First-principles data

Formula	Space group	Case	Method	Remark	Result	measured
Al3P2As	I-4m2	+0.5% biaxial strain in the (110) plane	PET-OMat-S (machine-learned potential)	-	mean lattice thermal conductivity at 300 K 43.01 W/(m K); lattice thermal conductivity across the c axis at 300 K 48.92 W/(m K); lattice thermal conductivity along the c axis at 300 K 31.18 W/(m K); mean lattice thermal conductivity at 300 K with a single isotope of each element 43.01 W/(m K)	-
RuZrC	No. 189	-	DFT (PBEsol)	-	bulk modulus 268 GPa	-
SnHf2SiO8	Immm	-	TM	-	electron effective mass 0.39 m_e	-
Nb2Mo3	R-3m	-	DFT (PBEsol)	-	volume 16.1 Å³/atom	-
AlRuCl6	No. 166	+1% [0001] uniaxial strain	rVV10	not the ground state	volume 30.3 Å³/atom	-
rhombohedral perovskite NbKO3	-	-	DFT (PBEsol)	-	highest zone-centre vibration of the computed cell 887.9 cm⁻¹	-
ScCaB4	No. 191	-	PET-OMat-S (machine-learned potential)	without LO-TO splitting	highest zone-center phonon 660 cm-1	-
SnAuPdZr	No. 216	-	HSE06 hybrid DFT	-	bulk modulus 143 GPa	-
Y10BC	No. 12	-	DFT (PBEsol)	-	density of states within about 0.4 eV of the Fermi level 1.339 states/eV per atom; highest zone-centre vibration of the computed cell 509.5 cm⁻¹	-
Zr2Fe2Al	Immm	-3% uniaxial strain along [100]	SevenNet-l3i5 (machine-learned potential)	-	energy relative to the unstrained cell 4.448 meV/atom; uniaxial stress, positive in tension -2.781 GPa	-
Sc2S3	No. 60	-	GW (G0W0@r²SCAN)	-	calculated band gap 2.74 eV	Sc2S3 (Fddd): band gap = 2.53 eV (powder, diffuse reflection spectroscopy)
Al8NiCu3	No. 221	-	MS-B86bl	-	formation energy -0.26 eV/atom	-
HfGa2MgO6	No. 146	-	r2SCAN meta-GGA	-	calculated band gap 4.40 eV	-
chalcopyrite MgGeAs2	-	-	DFT (PBEsol)	-	volume 24.6 Å³/atom	-
Ga3La2Mg	No. 123	-	PET-OMat-S (machine-learned potential)	-	shear modulus (Hill average) 25.63 GPa; Young's modulus (Hill average) 65.67 GPa; elastic constant C11 63.11 GPa; elastic constant C12 39.92 GPa; elastic constant C13 39.79 GPa; elastic constant C33 90.81 GPa	-
BiCa4Te2Br	No. 139	-	BEEF-vdW	-	bulk modulus 31 GPa	-